Calculated properties

Task: estimate the r2SCAN meta-GGA result for NiPt [Pmmn, orthorhombic].
Answer: relative change in magnetic moment per unit volumetric strain, (dM/M)/(dV/V) 0.63 and bulk modulus B 229 GPa

Task: estimate the r²SCAN+rVV10 result for C₄H₁₂Cu₃N₂₀ [P-1, triclinic].
Answer: average QTAIM atomic volume of Cu 9.7 Å³, average QTAIM atomic volume of C 8.4 Å³, average QTAIM atomic volume of N 13.0 Å³ and average QTAIM atomic volume of H 6.0 Å³

Q: What does r2SCAN meta-GGA give for α-Ta5Si3 [I4/mcm]?
A: The volume is 15.8 A^3/atom.
Experimentally, it has a volume of 15.44 Å³/atom (diffraction).

Task: estimate the r2SCAN meta-GGA result for LaNi₄P₁₂ [Im-3, cubic].
Answer: enthalpy of formation -0.43 eV atom⁻¹

Q: What does r²SCAN+rVV10 give for Rb₂BaCd₂Se₄ [C2/m, monoclinic]?
A: The electron effective mass along b is 0.22 m0, the conduction-band effective mass at 10° from the a axis is 0.27 m0 and the effective electron mass at 10° to the ab-plane normal is 0.29 m0.

Q: What does r²SCAN+rVV10 shifted to the HSE06 gap give for CsBePaS₄ [P2₁/m, monoclinic]?
A: The long-wavelength refractive index is 2.52, the optical permittivity ε_opt is 6.35, the n at 589 nm is 3.07, the static electronic birefringence is 0.237, the optical anisotropy Δn (589 nm) is 0.925 and the threshold energy for direct absorption of 1 per micrometer is 2.05 eV.

Task: estimate the r²SCAN+U result for NiPdPuO₆ [P-31c, trigonal].
Answer: magnetic moment per atom 0.44 Bohr magnetons per atom

Task: estimate the r²SCAN+rVV10 shifted to the HSE06 gap result for FrAlPo₂ [C2/c, monoclinic].
Answer: theoretical absorption threshold measured from the band-gap energy 0.34 eV, threshold energy for direct absorption of 10 per micrometer 2.88 eV, α_dir(589 nm) 0.00 per μm and η_max of an ideal 0.5 μm thick solar cell (direct transitions only) 11.6 %

Task: estimate the r2SCAN meta-GGA result for YHf₂Ru₃ [P4/mmm, tetragonal].
Answer: volume 17.7 A^3/atom

Q: What does r2SCAN meta-GGA give for Mn₂NiCuSb₂ [R3m, rhombohedral]?
A: The relative change in magnetic moment per unit volumetric strain, (dM/M)/(dV/V) is 0.14 and the bulk modulus B is 100 GPa.

Q: What does r2SCAN meta-GGA give for AgZr2(PO4)3 [R-3c]?
A: The m_e* in the ab plane is 6.5 m0 and the conduction-band effective mass along c is 3.4 m0.

Task: estimate the r2SCAN meta-GGA result for Ag₂Zn₅Ga₅ [C2/m, monoclinic].
Answer: Ag 4d partial density of states at the Fermi level per eV per Ag atom 0.059, Zn 3d partial density of states at the Fermi level per eV per Zn atom 0.012, Ga 4s partial density of states at the Fermi level per eV per Ga atom 0.14 and Ga 4p partial density of states at the Fermi level per eV per Ga atom 0.35

Q: What does r²SCAN shifted to the HSE06 gap give for NaGaCr₄S₈ [F-43m, cubic]?
A: The long-wavelength refractive index is 2.75, the optical permittivity ε_opt is 7.57, the n at 589 nm is 3.14, the threshold energy for direct absorption of 1 per micrometer is 2.28 eV, the theoretical absorption threshold measured from the band-gap energy is 0.06 eV and the threshold energy for direct absorption of 10 per micrometer is 2.66 eV.

Q: What does r2SCAN meta-GGA give for TaNiAl [Imma]?
A: The mass density is 10.7 g/cm^3.

Q: What does r2SCAN meta-GGA give for TiVIr2 [P4/mmm]?
A: The unscreened plasma frequency is 4.80 eV, the square root of the mean-square Fermi velocity is 4.28 ×10⁵ m/s, the product of resistivity and mean free path is 10.4 ×10⁻¹⁶ Ω m², the lowest free-carrier plasma energy is 4.60 eV, the Drude plasma energy (maximum over directions) is 5.19 eV and the ρλ product along the best axis is 9.27 ×10⁻¹⁶ Ω m².

Q: What does r2SCAN meta-GGA give for HgIrF₆ [R-3, rhombohedral]?
A: The energy above hull (E_hull) is 0.0 meV atom⁻¹, the E_coh is 3.25 eV atom⁻¹, the mass density is 7.36 g/cm^3 and the spin-orbit-corrected formation energy per atom is -1.666 eV atom⁻¹.

Q: What does r2SCAN meta-GGA give for Mn₃RhAl₄ [P2/m, monoclinic]?
A: The elastic tensor component C46 is -9.8 GPa.

Q: What does r²SCAN+U give for chromium(III) arsenate (CrAsO₄) [I4₁md, tetragonal]?
A: The effective hole mass parallel to the ab plane is 4.2 m0 and the m*_h,∥c is 6.8 m0.

Q: What does r²SCAN+rVV10 give for CsTmBeSe₃ [P2₁/m, monoclinic] (remark: 4f levels left out)?
A: The energy above hull (E_hull) is 26 meV atom⁻¹ and the mass density is 5.27 g/cm^3.

Q: What does HSE06 hybrid DFT give for Cs₂PtF₅ [P4/mmm, tetragonal]?
A: The theoretical direct gap E_g^dir is 2.63 eV.

Q: What does r²SCAN+rVV10 give for C₁₀H₈AgClN₂ [C2/c, monoclinic]?
A: The m*_h,∥c is 0.78 m0 and the m_h* (⊥ bc plane) is 19 m0.

Task: estimate the r2SCAN meta-GGA result for SrCo3Ge2 [P63/mmc].
Answer: L* 74, redness (a*) 7, color parameter b* 5 and CIELAB chroma C* 8

Q: What does r²SCAN+rVV10 give for PtSbTe [Pmn2₁, orthorhombic]?
A: The unscreened plasma frequency is 4.46 eV, the square root of the mean-square Fermi velocity is 6.00 ×10⁵ m/s, the product of resistivity and mean free path is 16.0 ×10⁻¹⁶ Ω m², the lowest free-carrier plasma energy is 4.25 eV, the Drude plasma energy (maximum over directions) is 4.81 eV and the ρλ product along the best axis is 13.9 ×10⁻¹⁶ Ω m².

Q: What does r2SCAN meta-GGA give for Zr2PtAu [P21/m]?
A: The average QTAIM atomic volume of Zr is 13.9 Å³, the average QTAIM atomic volume of Pt is 26.0 Å³ and the average QTAIM atomic volume of Au is 25.5 Å³.

Task: estimate the r2SCAN meta-GGA result for CoRh₄Al₅ [P4/mmm, tetragonal].
Answer: ratio of absorption cross-section to particle volume for a small sphere suspended in water at wavelengths of 400 to 700 nm 18 μm²/μm³ and ratio of absorption cross-section to particle volume for a small sphere suspended in water at wavelengths of 700 to 1350 nm 6.7 μm²/μm³

Q: What does r2SCAN meta-GGA give for TaNi₂Ru [P4/mmm, tetragonal]?
A: The Ni-projected spin moment magnitude from a calculation with spin-orbit coupling is 0.27 μ_B and the total m_s (with SOC) is 0.55 μB per formula unit.

Q: What does r2SCAN meta-GGA give for Zr₂Mn₅B₄ [Fmmm, orthorhombic]?
A: The elastic tensor component C44 is 138 GPa, the elastic tensor component C55 is 83.4 GPa and the elastic tensor component C66 is 132 GPa.

Q: What does r2SCAN meta-GGA give for RhCu₁₄Zn [Amm2, orthorhombic]?
A: The Cu–Cu nearest-neighbor distance is 2.52 Å and the Rh–Zn nearest-neighbor distance is 2.54 Å.

Q: What does r²SCAN+rVV10 give for C10H24Cl2GeP2 [C2/c]?
A: The electron band mass is 1.90 m0.

Q: What does r2SCAN meta-GGA give for ZrRhIr [P63/mmc]?
A: The Zr–Rh nearest-neighbor distance is 2.59 Å and the Ir–Ir nearest-neighbor distance is 2.76 Å.

Task: estimate the r2SCAN meta-GGA result for Ti₆FeSb₂ [P-62m, hexagonal].
Answer: relative change in magnetic moment per unit volumetric strain, (dM/M)/(dV/V) 4.00 and bulk modulus B 121 GPa

Q: What does r²SCAN+rVV10 give for K₂ZnSe₂ [Ibam, orthorhombic]?
A: The effective hole mass parallel to a is 2.2 m0, the m*_h,b is 2.6 m0 and the m*_h,∥c is 4.6 m0.